Experiment gives unstrained Nb1 O4 Y1 (monoclinic fergusonite, C2/c) a band gap of 4.55 eV (powder, UV-vis diffuse reflectance). Within DFT (PBEsol), Nb1 O4 Y1 (P2/c, no. 13) (+2.4% uniaxial strain along [100], other dimensions held) is found to have a calculated band gap of 3.4 eV.
As3 Ba3 In2 P1 (C2, no. 5) was studied in DFT (r2SCAN), where its calculated band gap equals 1.3 eV.
Within DFT (r2SCAN), TaTi4Al5 (P4/mmm) is found to have a calculated band gap of 0.0 eV.
Cu4 K2 Li1 Na1 Se4 (C2/m, no. 12) was studied in hybrid DFT (HSE06), where its calculated band gap equals 1.3 eV.
Mg1 O6 V2 (C2/m, no. 12) (-0.8% biaxial strain in the (001) plane) was studied in PBEsol+U (remark: doubtful: this method may have relaxed the cell to another structure than the given one), where its calculated band gap equals 2.8 eV.
Within hybrid DFT (HSE06), O4 S3 Sc4 (Amm2, no. 38) is found to have a calculated band gap of 2.6 eV.
In the lab, PbTe (Fm-3m) shows a band gap of 0.32 eV (rock salt, 300 K). rock-salt PbTe (Fm-3m) was studied in PBE0, where its calculated band gap equals 1.9 eV.
Within rVV10, ZrWSe2Te2 (P-6m2) is found to have a calculated band gap of 0.0 eV.
Within SCAN, Ag1 V1 Zr1 (P4/nmm, no. 129) (at 2.5 GPa) is found to have a calculated band gap of 0.0 eV.
Cd2 Pb4 Se5 Te1 (P-3m1, no. 164) (+1.5% biaxial strain in the (0001) plane, other dimensions held) was studied in r²SCAN+SOC, where its calculated band gap equals 0.3 eV.
Experiment gives Nb1 Ti3 (phase not stated) a band gap of 0 eV (a metal, no gap). Nb1 Ti3 (Cmcm, no. 63) was studied in hybrid DFT (HSE06), where its calculated band gap equals 0.0 eV.
Within DFT (PBEsol), Al1 Cu2 In1 Se4 (I-4, no. 82) is found to have a calculated band gap of 0.3 eV.
Within hybrid DFT (HSE06), Li2 S3 Se1 Ta2 (P3m1, no. 156) is found to have a calculated band gap of 1.1 eV.
As1 Cu1 V1 (P4/nmm, no. 129) was studied in hybrid DFT (HSE06), where its calculated band gap equals 0.0 eV.
Measurements on CuAlTe2 (chalcopyrite, I-42d) at ambient pressure find a band gap of 2.06 eV (300 K). Within HSE06+D3, CuAlTe2 (Pm) (at 2 GPa) (remark: doubtful) is found to have a calculated band gap of 1.2 eV.
Within DSH, Al1 S2 Tl1 (I-4m2, no. 119) (on the lattice of KAlS2) is found to have a calculated band gap of 2.4 eV.